WC run on Al2BAs2Sb [Imm2] finished: volume per atom = 21.2 A^3/atom
r2SCAN run on BaAgBi [P-6m2] finished: volume per atom = 33.9 A^3/atom; vs measured: BaAgBi (P63/mmc): volume 32.39 Å³/atom (diffraction)
HSE06 run on AlB2P3 [P3m1], +0.75% [0001] uniaxial strain finished: volume per atom = 14.4 A^3/atom
PBEsol run on ScZrSi2Sb2 [P4mm] finished: volume per atom = 19.9 A^3/atom
optB88-vdW run on NbVN [P31m] finished: volume per atom = 12.0 A^3/atom
HISS+SOC run on BaGa2O4 [I41/a] finished: volume per atom = 13.8 A^3/atom
AM05 run on TaNbSi2P2 [P4mm] finished: volume per atom = 14.7 A^3/atom
PET-OMat-S (machine-learned potential) run on Ca3Cd [Pm-3m] finished: volume per atom = 34.3 A^3/atom
HISS+SOC run on Cu2CdSnSTe3 [Cm], P = 1.5 GPa finished: volume per atom = 27.0 A^3/atom
GFN1-xTB (tight binding) run on Si2CGe [P-4m2], P = 5 GPa finished: volume per atom = 15.7 A^3/atom
PET-OMAD-S (machine-learned potential) run on InAl3AsSb3 [R3m] finished: volume per atom = 28.7 A^3/atom
PBEsol run on SnPbGe3Si3 [Pm], ε_biax = -2% in the (001) plane finished: volume per atom = 24.2 A^3/atom
r2SCAN run on Ta2Ti2C3 [R3m] finished: volume per atom = 11.9 A^3/atom
r2SCAN+rVV10 run on LaCu2GeSi [I4mm] finished: volume per atom = 17.4 A^3/atom
HSE06 run on LaFeC [P4/nmm] finished: volume per atom = 17.2 A^3/atom
B3LYP run on AgTaO3 [R-3c] finished: volume per atom = 12.5 A^3/atom; vs measured: AgTaO3 (R3c): volume 12.10 Å³/atom (diffraction)
optB88-vdW run on TiMoNiAu [P4mm] finished: volume per atom = 15.1 A^3/atom
HSE06 run on LaZnAl [Imm2] finished: volume per atom = 23.3 A^3/atom
HSE06 run on HfFe5 [P2/m] finished: volume per atom = 14.2 A^3/atom
PBEsol run on ZrTi3Ag4 [P4mm] finished: volume per atom = 17.2 A^3/atom
HSE06 run on Ca6HfO8 [Fm-3m] finished: volume per atom = 14.5 A^3/atom
r2SCAN+SOC run on CaPd2Ge2 [I4/mmm] finished: volume per atom = 18.7 A^3/atom
MACE-MPA-0+D3(BJ) (machine-learned potential) run on LiAgNb2O6 [R3] finished: volume per atom = 11.8 A^3/atom
r2SCAN run on MgPd2Al [Fm-3m] finished: volume per atom = 14.8 A^3/atom